| Compound | Space group | Method | non-SOC r2SCAN band gap [eV] | experiment |
|---|---|---|---|---|
| SrCuSF | P4/nmm | r2SCAN | 2.04 | band gap = 3.1 eV |
| KScS2 | P63/mmc | r2SCAN | 2.16 | - |